DFT results

sodium disulfide [Pm-3m, no. 221] / DFT (r2SCAN) / cell volume per atom: 19 Å³/atom [measured: NaS (R-3m): volume 26.23 Å³/atom (diffraction)]
ordered Ti2Al0.5In0.5N [P-6m2, no. 187] / DFT (r2SCAN) / cell volume per atom: 14 Å³/atom
ordered Hf0.25Ti0.75O2 [C2/m, no. 12], under biaxial strain of +3% in the (100) plane / GFN1-xTB (tight binding) / cell volume per atom: 10 Å³/atom
NaCl-type barium sulfide / r2SCAN+D3(BJ) / cell volume per atom: 33 Å³/atom [measured: volume 32.58 Å³/atom (diffraction)]
β1-trinickel silicide / DFT (PBEsol) / cell volume per atom: 10 Å³/atom
ordered Cd0.5Hg0.5ZrS3 [R32, no. 155], under biaxial strain of +1.6% in the (0001) plane / DFT (PBEsol) / cell volume per atom: 22 Å³/atom
face-centered cubic copper / DFT-LDA / cell volume per atom: 11 Å³/atom [measured: volume 11.49 Å³/atom (180 K, diffraction)]
Zr6BSn2 [P-62m, no. 189] / PET-OMat-S (machine-learned potential) / cell volume per atom: 21 Å³/atom
NbBSi2 [R3m, no. 160], under biaxial strain of +3% in the (0001) plane / PET-OMAD-S (machine-learned potential) / cell volume per atom: 14 Å³/atom
low quartz (silica), under biaxial strain of +2% in the (0001) plane / DFT (PBEsol) / cell volume per atom: 13 Å³/atom [measured: unstrained SiO2 (P3221): volume 13.03 Å³/atom (diffraction)]
MoP [I41md] / PET-MAD-S 1.6 (machine-learned potential) / cell volume per atom: 14 Å³/atom [measured: MoP (P-6m2): volume 14.35 Å³/atom (diffraction)]
Ni6FeMn [P4/mmm, no. 123] / MEAM (force field) / cell volume per atom: 11 Å³/atom